| compound | symmetry | case | functional | remark | average volume per atom [A^3/atom] | measured |
|---|---|---|---|---|---|---|
| Ge3SSeTe | P3m1 | -2.25% biaxial strain in the (11-20) plane | PET-OMat-S (machine-learned potential) | - | 23.7 | - |
| wurtzite InP | - | +1.6% [11̄00] uniaxial strain | DFT-PBEsol | - | 25.6 | unstrained InP (F-43m): volume = 25.27 Å³/atom (diffraction) |
| ScCu₃In₂O₆ (scandium copper indium oxide) | C2/m | -0.75% [100] uniaxial strain | MACE-MPA-0 (machine-learned potential) | - | 13.9 | - |
| Hf₂V₃N₅ (hafnium vanadium nitride) | R3̄m | - | MACE-MPA-0 (machine-learned potential) | - | 9.9 | - |
| monoclinic NbTe₂ | C2/m | (001) biaxial strain, ε = +0.8% | optB88-vdW | - | 28.4 | unstrained NbTe2 (C2/m): volume = 26.20 Å³/atom (diffraction) |
| Hf2ZrTiN4 | Pmm2 | +1% biaxial strain in the (001) plane | PET-MAD-S 1.6 (machine-learned potential) | - | 11.5 | - |
| Co2Au | P63/mmc | at 6 GPa | DFT-r2SCAN | - | 13.2 | - |
| MgZnO₂ (magnesium zinc oxide) | R3m | - | revPBE | - | 12.6 | - |
| FeIr₃ intermetallic | Pm3̄m | - | DFT-PBE | not the ground state | 14.0 | - |
| AgAsF₄ | Cmmm | pressurized to 8 GPa | MACE-MPA-0 (machine-learned potential) | doubtful: it relaxed to a cell whose proportions differ from the given one's by over 8% | 14.8 | - |
| VTaO4 | Cmc21 | at 10 GPa | DFT-r2SCAN | - | 11.3 | - |
| Hf3Ge3N8 | R3 | - | DFT-PBE | - | 13.7 | - |
| InGaSSe | P6̄m2 | - | SevenNet-l3i5+D3(BJ) (machine-learned potential) | - | 25.7 | - |
| Na₂SO | P31m | (0001) biaxial strain, ε = +1% | MACE-MPA-0 (machine-learned potential) | - | 18.2 | - |
| 4H-ZnS | - | - | PET-OMat-S+D3(BJ) (machine-learned potential) | - | 19.5 | volume = 19.81 Å³/atom (4-layer polytype, diffraction) |
| Al₈P₃As₅ | Cm | Cm ordering, 54% unlike pairs | GFN1-xTB (tight binding) | - | 21.5 | - |
| Cu₄Cl₃Br | P4/mmm | - | PET-MAD-S 1.6 (machine-learned potential) | - | 16.8 | - |
| rock-salt GeS | - | pressurized to 2 GPa | DFT (LDA) | - | 18.0 | GeS (Pnma) at ambient pressure: volume = 20.48 Å³/atom (diffraction) |
| In₃GaAlP₅ (indium gallium aluminum phosphide) | Imm2 | - | DFT-PBEsol | - | 23.2 | - |
| SrY₂Si₂ (strontium yttrium silicide) | P4mm | - | DFT-PBE | - | 36.8 | - |
| Sn₅Ge (tin germanide) | F222 | (001) biaxial strain, ε = -1% | PET-OMAD-S (machine-learned potential) | - | 25.2 | - |
| TiC | P63mc | - | DFT-PBEsol | - | 10.9 | TiC (Fm-3m): volume = 10.13 Å³/atom (diffraction) |
| In₃AlAs₄ (indium aluminum arsenide) | Cm | -1% [100] uniaxial strain | DFT-PBE | - | 27.7 | - |
| Sc3InN4 | Pm-3m | at 10 GPa | DFT-r2SCAN | - | 11.2 | - |